DFT results

With LDA, we obtain for SnHfO4 in Cmmm a volume of 11.9 Å³/atom.
With GGA-PBE, we obtain for CdPbF4 in P4/mmm (-1.5% uniaxial strain parallel to [110]) a calculated band gap of 2.96 eV.
With MACE-MPA-0 (machine-learned potential), we obtain for HgCuKI4 in P222 an energy of formation of -0.72 eV/atom.
Calculations on IrMn3N in Pm-3m with SevenNet-0 (machine-learned potential) yield a volume of 11.9 Å³/atom. Experiment gives it a volume of 11.98 Å³/atom (diffraction).
Calculations on MoLaMgKO6 in F-43m with PET-OMAD-S+D3(BJ) (machine-learned potential) yield a lowest optical phonon at the zone centre (negative if imaginary) of -171.0 cm⁻¹.
Calculations on Ti2RuSeS2 in C2 with GGA-PBE yield a volume of 15.7 Å³/atom.
Calculations on ordered Mg0.5Hg0.5Se0.5Te0.5 in Pmm2 with GGA-PBEsol yield a lowest optical phonon at the zone centre (negative if imaginary) of 25.40 cm⁻¹.
Calculations on Cd4Pt in P4/nbm with MACE-MPA-0 (machine-learned potential) yield a lowest optical phonon at the zone centre (negative if imaginary) of 32.84 cm⁻¹.
With GGA-PBEsol, we obtain for SnSi3 in R3m (+0.5% uniaxial strain along [11-20]) a mean transverse strain of -0.113 %.
Calculations on Sn2Ag3Ni3 in P-4m2 (-3% (110) biaxial strain) with GGA-PBE yield a lattice constant a of 4.390 Å, a lattice constant c of 6.609 Å, a density of 9.645 g/cm³, a mean distance to the nearest neighbour of 2.705 Å, a shortest distance from Ag to its first shell of neighbours of 2.710 Å and a longest distance from Ag to its first shell of neighbours of 3.304 Å.
With SevenNet-l3i5 (machine-learned potential), we obtain for Al6Cu2AgCo in P3m1 (remark: without LO-TO splitting) a top optical phonon of 345 cm-1.
With PBE+D3(BJ), we obtain for Hg2AsBr in P3m1 a density of states within about 0.2 eV of the Fermi level of 0.297 states/eV per atom and a mean Fermi velocity of 6.510 10⁵ m/s.
With LDA, we obtain for FeTa2Sc in P4/mmm a density of states within about 0.2 eV of the Fermi level of 1.046 states/eV per atom, a mean Fermi velocity of 2.822 10⁵ m/s, a spin polarisation near the Fermi level of 1.11 % and a largest spin moment on one atom of 0.571 μB.
Calculations on ordered GaSb0.25As0.5P0.25 in P-42m (+1% (001) biaxial strain) with GFN1-xTB (tight binding) yield an energy relative to the unstrained cell of 1.227 meV/atom and a mean in-plane stress, positive in tension of 0.794 GPa.
With r²SCAN, we obtain for NbBiPb2O6 in P4/mmm a density of states within about 0.2 eV of the Fermi level of 0.208 states/eV per atom.
Calculations on SrCaW2S6 in P4/mmm with GGA-PBEsol yield an energy of formation of -0.89 eV/atom.